DFT results

DFT-HSE06 run on marcasite-type FeSe2, biaxial ε_∥ = +1%, (010) plane finished: theoretical smallest direct gap = 2.182 eV
r2SCANh+SOC run on Cs3Li2Cl5 [Imm2] finished: theoretical smallest direct gap = 6.624 eV
DFT-HSE06 run on CaIrO3-type MgGeO3, biaxial ε_∥ = -1%, (100) plane finished: theoretical smallest direct gap = 4.892 eV; vs lab value: unstrained MgGeO3 (Pbca): optical gap = 5.68 eV (polycrystal, 295 K, diffuse reflectance)
HISS run on Li2MgSnS4 [P2/m] finished: theoretical smallest direct gap = 2.328 eV, harmonic mean of the directional hole effective masses = 0.719 mₑ